orthorhombic Al2Cu2AgRh3 [Pmmm] (under uniaxial strain of +1.6% in the [010] direction) was studied in PBEsol, where its cell volume per atom equals 13.3 A^3/atom. orthorhombic AlCuAgNi [Pmmm] ((001) in-plane biaxial strain of +3%) was studied in PET-MAD-S 1.6 (machine-learned potential), where its cell volume per atom equals 13.5 A^3/atom. orthorhombic Cu5Ni [Cmmm] (pressurized to 5 GPa) was studied in MEAM (force field), where its cell volume per atom equals 11.3 A^3/atom. Within PET-OMAD-S (machine-learned potential), Ta5Hf3 [P4/mmm] is found to have a cell volume per atom of 19.0 A^3/atom. Within r2SCAN+D3(BJ), InGaAl4Sb4P2 [Cm] is found to have a cell volume per atom of 26.6 A^3/atom. orthorhombic Cr2Nb2HfN5 [Imm2] was studied in PBEsol, where its cell volume per atom equals 10.0 A^3/atom. Measurements on C8H12Cl4N4O2V2 (P-1) at ambient pressure find a volume of 13.76 Å³/atom (120 K, diffraction). triclinic C8H12Cl4N4O2V2 [P-1] (pressurized to 1 GPa) was studied in rVV10, where its cell volume per atom equals 12.0 A^3/atom. In4Ga3P3As4 [R3m] (at 4.5 GPa) was studied in SevenNet-0 (machine-learned potential), where its cell volume per atom equals 24.0 A^3/atom. Within LDA, rhombohedral SbNiCl6 [R-3] (pressurized to 3 GPa) is found to have a cell volume per atom of 20.0 A^3/atom. Within WC, cubic TlMoF6 [Fm-3m] is found to have a cell volume per atom of 25.7 A^3/atom. Within r2SCAN, rhombohedral InHf2N [R-3m] (under uniaxial strain of +2% in the [11-20] direction) is found to have a cell volume per atom of 16.8 A^3/atom. Fe2LaO [Imma] was studied in PBEsol, where its cell volume per atom equals 14.7 A^3/atom. Within r2SCAN, Hf3ScGe4Sb4 [P-1] is found to have a cell volume per atom of 20.8 A^3/atom. triclinic GaAlZn2Ag2Se6 [P1] was studied in PBEsol, where its cell volume per atom equals 23.6 A^3/atom. Experimentally, unstrained AlAs (F-43m) has a volume of 22.67 Å³/atom (diffraction). Within TPSS, B8 AlAs (under uniaxial strain of +2% in the [0001] direction) is found to have a cell volume per atom of 18.5 A^3/atom. monoclinic Pt3Fe8Mn [P2/m] was studied in HISS (remark: not the ground state; doubtful: the cell isn't fully relaxed), where its cell volume per atom equals 14.3 A^3/atom. Measurements on Mn2MgO4 (I41/amd) find a volume of 10.88 Å³/atom (diffraction). orthorhombic Mn2MgO4 [Cmcm] was studied in PET-OMat-S (machine-learned potential), where its cell volume per atom equals 10.1 A^3/atom. Within rev-vdW-DF2, trigonal Ta2Sn2SSe7 [P3m1] is found to have a cell volume per atom of 23.8 A^3/atom. Within r2SCAN, tetragonal Mo2RuSiN2 [P4mm] is found to have a cell volume per atom of 11.4 A^3/atom. monoclinic CdIn2Te2 [P2_1/m] was studied in PBEsol, where its cell volume per atom equals 29.6 A^3/atom. Within HSE06, Cd4SSe2Te [P-4m2] is found to have a cell volume per atom of 29.6 A^3/atom. Experimentally, unstrained VB (Cmcm) has a volume of 9.16 Å³/atom (295 K, diffraction). Within PET-OMAD-S (machine-learned potential), CrB-type VB [Cmcm] (-4.5% uniaxial strain along [010]) is found to have a cell volume per atom of 8.6 A^3/atom. InGaTeS [Cm] (Cm order with 50% unlike pairs) was studied in rev-vdW-DF2, where its cell volume per atom equals 28.8 A^3/atom. tetragonal AlNi4Zr5 [P4/m] (under uniaxial strain of -1.6% in the [110] direction) was studied in r2SCAN, where its cell volume per atom equals 16.9 A^3/atom. Within r2SCAN, CdHgZn2S4 [I-42m] is found to have a cell volume per atom of 22.5 A^3/atom. Within PBEsol, trigonal Ti2TaSiC4 [P3m1] ((10-10) in-plane biaxial strain of -1.5%) is found to have a cell volume per atom of 12.3 A^3/atom. orthorhombic Ni4Ru [Immm] was studied in PET-OMat-S (machine-learned potential), where its cell volume per atom equals 11.4 A^3/atom. orthorhombic Fe3Mn [Pmma] was studied in PET-OMat-S (machine-learned potential), where its cell volume per atom equals 11.2 A^3/atom. PdNi7Si8 [Cm] (-1% biaxial strain in the (010) plane) was studied in r2SCAN, where its cell volume per atom equals 12.2 A^3/atom. Within r2SCAN, monoclinic Co2TiHfB6 [C2/m] (pressurized to 2.5 GPa) is found to have a cell volume per atom of 8.6 A^3/atom. Within EAM (force field), tetragonal NiPtCo2 [P4/mmm] is found to have a cell volume per atom of 11.7 A^3/atom. orthorhombic Ni6Co2FeMn3 [Pmm2] ((001) in-plane biaxial strain of +1%) was studied in r2SCAN (remark: doubtful: it relaxed to a cell whose proportions differ from the given one's by over 8%), where its cell volume per atom equals 11.7 A^3/atom.